Computed values

B2PSb (R3m) / PBE+D3(BJ) / m_h* (harmonic average over directions) 0.260 mₑ
shandite-type Ni3Sn2S2, under biaxial strain of +0.75% in the (0001) plane / PBEsol / V/N 16.0 Å³/atom; vs measured: unstrained Ni3Sn2S2 (R-3m): volume = 16.25 Å³/atom (diffraction)
TaWC (No. 156) / PET-OMAD-S (machine-learned potential) / C44 103.2 GPa / Poisson's ratio (Hill) 0.308 / v_L (polycrystal) 5.208 km/s / isotropic aggregate V_S 2.744 km/s / Debye characteristic temperature from elastic data 389.4 K
antiperovskite Sc3AlN / r²SCAN / DOS near E_F (about ±0.2 eV) 0.459 states/eV per atom / intraband plasma frequency ω_p (isotropic average) 3.103 eV / product of resistivity and electron mean free path, averaged over directions 18.72 10⁻¹⁶ Ω m²
LiBGeO4 (No. 82), at 3 GPa / PET-OMAD-S (machine-learned potential) / V/N 9.7 Å³/atom; vs measured: LiBGeO4 (I-4) at ambient pressure: volume = 9.99 Å³/atom (diffraction)
2H-SiC (P63mc), -1.6% biaxial strain in the (11-20) plane / MACE-MPA-0 (machine-learned potential) / V/N 10.4 Å³/atom; vs measured: unstrained SiC (P63mc): volume = 10.34 Å³/atom (diffraction)
InScN2 (R3m) / PBEsol / long-wavelength refractive index n_∞ averaged over polarisation directions 2.665
InP, -2.25% axial strain in the [001] direction / GFN1-xTB (tight binding) / strain energy E_s 1.968 meV per atom / σ_uniaxial (tensile > 0) -1.035 GPa
ZrNi2Si2 (No. 139) / PET-OMAD-S (machine-learned potential) / Voigt–Reuss–Hill shear modulus 66.92 GPa / Young's modulus (Voigt–Reuss–Hill average) 177.2 GPa / C11 231.1 GPa / C12 105.7 GPa / C13 148.1 GPa / C33 259.2 GPa
B2 YAu (Pm-3m) / optB88-vdW (remark: without LO-TO splitting) / highest-frequency Γ mode without LO–TO splitting 101 cm-1
PbTe (No. 187) / PBE / DOS near E_F (about ±0.2 eV) 0.255 states/eV per atom / ⟨v_F⟩ 4.548 10⁵ m/s
YSc3B8 (No. 191) / PBEsol / V/N 10.4 Å³/atom